At the HSE06 level, Ca₂H₃Br [P3̄m1] shows a theoretical energy gap of 2.56 eV.
At the HSE06 level, Ba₃Ti₃O₆(BO₃)₂ [P31m] shows a theoretical energy gap of 4.15 eV.
Measurements on SmN (Fm-3m) find an optical gap of 1.3 eV (give or take 0.1, at an unstated temperature, by optical reflection and transmission, on a polycrystalline film). At the HSE06 level, SmN (samarium(III) nitride) [Fm3̄m] (remark: 4f levels left out) shows a theoretical energy gap of 0.67 eV.
According to r²SCAN+D4, NH₄HPCl₃ [P2₁] has a theoretical energy gap of 4.11 eV.
According to HSE06, Na₂LiPS₄ [I4̄] has a theoretical energy gap of 3.61 eV.
According to r2SCAN, Li₂MoO₃ (lithium molybdate(IV)) [C2/m] has a theoretical energy gap of 0.00 eV.
According to DD-RSH-CAM with spin-orbit coupling, IrPS [Pca2₁] has a theoretical energy gap of 2.29 eV.
At the HSE06 level, NaBaVO₄ (sodium barium orthovanadate) [P3m1] shows a theoretical energy gap of 5.31 eV.